DFT results

| Formula | Symmetry | System | Theory | Remark | Result | expt. |
|---|---|---|---|---|---|---|
| LiAlSiGeO6 | P2 | +1% biaxial strain in the (010) plane | r²SCAN | - | volume 14 Å³ per atom | - |
| C11b Cr2Al | I4/mmm | at 4 GPa | GW (G0W0 from PBEsol) | - | average DOS within approximately ±0.2 eV of the Fermi level 0.830 states/eV per atom; average vF 2.734 10⁵ m/s | - |
| Co5IrSc6 | #65 | uniaxial strain ∥ [001]: +4.5% | HSE12s | - | magnetic moment per atom 0.2 Bohr magnetons per atom | - |
| NbMnGa | I4mm | - | MACE-MPA-0 (machine-learned potential) | - | volume 15 Å³ per atom | - |
| Au2InBi2 | P21/m | - | PBEsol | - | volume 26 Å³ per atom | - |
| orthorhombic BaSi2 | - | (010) in-plane biaxial strain of +0.75% | r²SCAN | - | length of lattice vector a 9.109 Å; lattice parameter b 6.715 Å; lattice constant c 11.68 Å; mass per unit volume 3.597 g/cc; average nearest-neighbor distance 2.736 Å; smallest first-neighbour distance of silicon 2.386 Å | BaSi2 (Pnma): a = 8.92, b = 6.75, c = 11.57 Å (diffraction, on the paper's own axes); unstrained BaSi2 (orthorhombic BaSi2 type, Pnma): density 3.54 g/cm³ |
| Cd2Ni3Y3N2 | #166 | - | PBEsol | - | volume 16 Å³ per atom | - |
| Ga2Te5 | I4/m | +2% uniaxial strain along [100] | MS-PBEl | doubtful | electron effective mass m* 0.20 mₑ | - |
| FeNi7 | P-6m2 | - | MACE-MPA-0 (machine-learned potential) | - | Hill shear modulus 88.33 GPa; VRH Young's modulus 231.6 GPa; elastic tensor component C11 337.5 GPa; elastic tensor component C12 158.4 GPa; elastic tensor component C13 118.3 GPa; elastic tensor component C33 374.4 GPa | - |
| C6H6Cl6FeO9Ru2 | P-1 | at 1.5 GPa | r²SCAN | - | magnetic moment per atom 0.1 Bohr magnetons per atom | - |
| CdAu2GeS4 | #31 | - | TPSSh | - | calculated smallest valence-to-conduction band gap at the same k-point 2.130 eV | - |
| Li2C2N2SeS | #6 | - | r²SCAN | - | directionally averaged hole effective mass (harmonic mean) 1.323 mₑ | - |
| CrMn2Se4 | #111 | lattice fixed to that of Cu2CrSe4 | M06-SX | doubtful | maximum site-projected spin moment 4.002 μB | - |
| IrZnCsCl6 | #149 | - | PBEsol | - | E_f -1.1 eV per atom | - |
| Al4AgMgBa2 | #12 | uniaxial strain ∥ [010]: +1.6% | r²SCAN | - | average DOS within approximately ±0.2 eV of the Fermi level 0.607 states/eV per atom; stress along the uniaxial loading direction (positive for tension) 0.999 GPa | - |
| Co4Pd4PtCu4 | I4/m | - | PBEsol | - | magnetic moment per atom 0.7 Bohr magnetons per atom | - |
| Pt2TiS5Se | #156 | (0001) in-plane biaxial strain of -1% | rev-vdW-DF2 | - | volume 19 Å³ per atom | - |
| UCo4In | F-43m | - | optB86b-vdW+SOC | - | magnetic moment per atom 0.1 Bohr magnetons per atom | - |
| Sc6TeSe | #38 | (001) in-plane biaxial strain of +1% | PBEsol | - | calculated bandgap energy 0.0 eV | - |
| SnHfS3Se | #6 | - | r2SCAN+D3(BJ) | - | avg. NN distance at the Sn site (6 neighbors) 2.597 Å | - |
| Al4NiCo3 | #229 | lattice fixed to that of Co3PtAl4 | PBEsol+DMFT | - | largest screened d-shell local moment in the paramagnetic phase 0.287 μB; maximum instantaneous local moment of a d shell 1.356 μB; mass enhancement m*/m 1.573 | - |
| Ti7Rh | #225 | - | PET-OMAD-S (machine-learned potential) | without LO-TO splitting | highest optical phonon frequency at Γ 255 cm-1 | - |
| W5Cr2 | #12 | (010) in-plane biaxial strain of -2.4% | PBEsol+DMFT | - | largest screened d-shell local moment in the paramagnetic phase 0.154 μB; maximum instantaneous local moment of a d shell 1.846 μB; mass enhancement m*/m 1.097 | - |
| TaK2Br6 | #225 | - | r²SCAN | - | E_f -1.6 eV per atom | - |